Calculated properties

InGaS3 (R-3) was studied in DFT (PBEsol), where its calculated lowest direct bandgap equals 0.364 eV. Experimentally, InGaS3 (P61) has a band gap of 2.73 eV (imaging spectroscopic ellipsometry).
Within AM05, NaIn3 (Pm-3m) is found to have a formation energy from the elements of -0.09 eV/atom.
Within DFT (PBEsol), ordered Hf0.5Ti0.5GeSi (F222) is found to have a formation energy from the elements of -0.55 eV/atom.
Sc2ZrN2S2 (P-6m2) was studied in RPBE, where its average electron effective mass equals 0.86 mₑ.
PbCdTe2 (P3m1) was studied in MACE-MPA-0 (machine-learned potential) (remark: without LO-TO splitting), where its ω_max(Γ) equals 122 cm⁻¹.
cubic perovskite CaZrO3 was studied in GW (G0W0@PBE), where its calculated VBM–CBM gap equals 4.98 eV.
ordered Hf0.5Zr0.5SiO4 (I-4m2) ((110)-plane biaxial strain: +1%, cell clamped out of plane) was studied in PET-OMat-S (machine-learned potential), where its strain energy equals 3.427 meV/atom and its mean biaxial stress (tension positive) equals 4.859 GPa.
Within DFT (PBE), Ag5CuSn2 (Pm) ([100] axis strained by +3%, remaining dimensions unchanged) is found to have an avg. NN distance r_NN of 2.937 Å, a shortest bond length from Sn to its first coordination sphere of 2.935 Å and a maximum distance from Sn to its first-shell neighbors of 3.114 Å.
ordered PbS0.75Se0.125Te0.125 (R-3m) was studied in RPBE (remark: doubtful: it includes the strain energy of another functional's geometry), where its formation energy from the elements equals -0.50 eV/atom.
Within GW (G0W0@PBE), ordered Ga0.5Al0.5N (P3m1) (biaxial ε_∥ = +2%, (0001) plane) is found to have a calculated lowest direct bandgap of 3.702 eV.
Within DFT (PBE), NaCl-type HfC is found to have an atomic volume of 12.5 Å^3/atom.
Within PBE+D3(BJ), ZrSnS4 (P-3m1) (using the ZrSnSe4 cell parameters) is found to have a bulk elastic modulus of 16 GPa.
Al5NP4 (Imm2) ([010] axis strained by +1.6%, remaining dimensions unchanged) was studied in GFN1-xTB (tight binding), where its strain energy equals 2.049 meV/atom and its uniaxial stress (tension positive) equals 2.077 GPa.
Within DFT (PBEsol), CoPtNi2Al4 (I4/mmm) (biaxial ε_∥ = -1.5%, (001) plane) is found to have a magnetic moment of 0.11 μ_B/atom.
Ta2O5 (Cmmm) (biaxial ε_∥ = +2%, (100) plane) was studied in PET-OMat-S+D3(BJ) (machine-learned potential), where its atomic volume equals 14.4 Å^3/atom. Measurements on unstrained Ta2O5 (Pmmm) find a volume of 12.73 Å³/atom (diffraction).
Within WC, Ba2ZnS3 (Pnma) (biaxial ε_∥ = -1%, (001) plane) is found to have a calculated lowest direct bandgap of 1.929 eV. Experimentally, unstrained Ba2ZnS3 (Pnma) has a band gap of 3.18 eV (powder, optical absorption spectrum).
HfMoFe2Sb2 (R3m) (+1% biaxial strain in the (0001) plane) was studied in DFT (PBEsol), where its out-of-plane strain normal to (0001) equals -0.904 %.
Within DFT (PBE), ordered Ba0.5Sr0.5TiO3 (P4/mmm) (at 1.5 GPa) is found to have a calculated lowest direct bandgap of 1.885 eV. In experiments on Ba0.5Sr0.5TiO3 (alloy, Pm-3m), the smallest direct gap is 3.96 eV (film, optical transmittance).
ordered Si0.5Ge0.25Sn0.25 (P3m1) (biaxial ε_∥ = +0.8%, (11-20) plane) was studied in SevenNet-l3i5 (machine-learned potential), where its atomic volume equals 24.8 Å^3/atom.
Within MACE-MPA-0 (machine-learned potential), NbMoN2 (P-3m1) is found to have a Hill shear modulus of 176.3 GPa, a Young's modulus (Voigt–Reuss–Hill average) of 458.9 GPa, an elastic constant C11 of 599.0 GPa, an elastic constant C12 of 274.8 GPa, an elastic constant C13 of 221.7 GPa and an elastic constant C33 of 848.3 GPa.
Within DFT (PBE), TiMoN2 (P3m1) (biaxial ε_∥ = +1.2%, (0001) plane) is found to have an atomic volume of 10.1 Å^3/atom.
8H-ZnS (biaxial ε_∥ = -1%, (10-10) plane) was studied in Stillinger-Weber (force field), where its atomic volume equals 19.6 Å^3/atom. As measured, unstrained ZnS (8-layer polytype, P63mc) has a volume of 19.71 Å³/atom (diffraction).
Within LDA (VWN), AgCuSn2 (Pmm2) (using the AgCuAl2 cell parameters) is found to have a mean density of states in a window of roughly ±0.2 eV centred on E_F of 0.329 states/eV per atom and an average band velocity magnitude at E_F of 10.52 10⁵ m/s.
Within DFT (PBEsol), Ba4Zr3SnO12 (P4/mmm) (biaxial ε_∥ = -2%, (001) plane) is found to have a hole conductivity effective mass (directional harmonic mean) of 1.652 mₑ, a strain energy of 13.52 meV/atom and a mean biaxial stress (tension positive) of -7.808 GPa.